Calculated properties

Compound  Space group  System  experiment  Theory  Remark  Result
monoclinic MoTe₄V  P2/m, No. 10  -  -  rVV10  doubtful  E_form -0.11 eV atom⁻¹
tungsten(IV) telluride (WTe₂)  -  two-dimensional structure  -  HSE06@PBE  doubtful: the step to a band edge, which was taken from another method's bands, may not hold here  calculated bandgap energy 1.74 eV
trigonal C₈PbSi₇  P3m1, No. 156  under an applied pressure of 16 GPa  -  DFT-LDA  -  ΔV/V -6.589 %
anatase hafnium(IV) oxide  -  under an applied pressure of 9 GPa  -  WC  doubtful  directional harmonic mean hole mass ⟨1/m_h*⟩⁻¹ 1.570 mₑ
trigonal InN₃Y₂  P3̄m1, No. 164  -  -  r2SCAN meta-GGA  doubtful  directional harmonic mean hole mass ⟨1/m_h*⟩⁻¹ 0.590 mₑ
monoclinic AgFeO₈S₂  C2/m, No. 12  -  -  DFT (PBEsol)  -  net spin moment 0.42 μ_B/atom
rhombohedral CdGe₂MgO₆  R3, No. 146  -  -  DFT (PBE)  -  directional harmonic mean hole mass ⟨1/m_h*⟩⁻¹ 2.360 mₑ
orthorhombic Ba₃HfO₉Ti₂  Pmm2, No. 25  biaxially strained by -0.8% in the (001) plane  -  r2SCAN meta-GGA  -  electron band mass 0.86 mₑ
YPtSb  F-43m  -2% biaxial strain in the (001) plane  unstrained YPtSb (F-43m): band gap = 0.16 eV (high-temperature resistivity)  DFT (PBE)  -  calculated bandgap energy 0.18 eV
rhombohedral CdSeTeZn  R3m, No. 160  biaxially strained by -3.6% in the (101̄0) plane  -  optB88-vdW  -  cell volume per atom 28.9 Å³ per atom
tetragonal hafnium zirconate (HfZrO₄)  I4₁/a, No. 88  -  -  DFT (PBEsol)  -  E_form -3.55 eV atom⁻¹
trigonal Al₂C₂Hf₃Ti  P3m1, No. 156  -  -  DFT (PBE)  -  N(E) within ~0.2 eV of E_F 0.323 states/eV per atom
gamma-NOTa  -  -  volume = 13.51 Å³/atom (diffraction)  MACE-MPA-0 (machine-learned potential)  -  cell volume per atom 13.9 Å³ per atom
HfZr2N3  P2/m  -1.5% biaxial strain in the (001) plane  -  DFT (PBE)  -  a-axis length 5.530 Å; b 3.185 Å; unit-cell parameter c 8.043 Å; D_calc 9.449 g cm⁻³; average nearest-neighbor distance 2.262 Å; shortest N–X distance (X in the first shell) 2.243 Å
tetragonal LuMgO₄Y  I4mm, No. 107  -  -  PBE0@PBE  -  calculated smallest direct gap 5.974 eV
hexagonal CCaFKO₃  P6̄m2, No. 187  biaxially strained by +2% in the (0001) plane, cell otherwise fixed  -  DFT (PBE)  -  electron band mass 0.61 mₑ
monoclinic NbRuS₄  P2₁/c, No. 14  under an applied pressure of 5 GPa  -  DFT (PBEsol)  -  N(E) within ~0.4 eV of E_F 0.545 states/eV per atom
K2SnBr6  P21/c  -  -  HSE06@PBE  -  calculated bandgap energy 2.84 eV
monoclinic NbO₈TaY₂  C2, No. 5  -  -  MACE-MPA-0 (machine-learned potential)  -  cell volume per atom 12.8 Å³ per atom
monoclinic O₈Ti₃W  P2/m, No. 10  under an applied pressure of 7.5 GPa  -  DFT (PBEsol)  -  cell volume per atom 10.3 Å³ per atom
LiCrSi2O6  C2/c  -  volume = 10.15 Å³/atom (335 K, diffraction)  PBE+U  -  cell volume per atom 10.7 Å³ per atom
niccolite (nickel monoarsenide)  -  -  a = 3.609, c = 5.019 Å (niccolite), density = 7.7 g/cm³ (nickeline)  DFT (PBEsol)  -  a-axis length 3.601 Å; unit-cell parameter c 4.946 Å; D_calc 7.989 g cm⁻³; average nearest-neighbor distance 2.419 Å; shortest Ni–X distance (X in the first shell) 2.419 Å; distance from Ni to its farthest first-shell neighbor 2.473 Å
L12 PtNi3  Pm-3m  on the lattice of MnNi3  -  WC  -  N(E) within ~0.2 eV of E_F 1.630 states/eV per atom; spin polarisation near the Fermi level -57.31 %; largest atomic spin magnetic moment 0.617 μ_B
tetragonal HfO₆Sr₂Zr  P4/m, No. 83  -  -  PBE+U  -  directional harmonic mean hole mass ⟨1/m_h*⟩⁻¹ 1.242 mₑ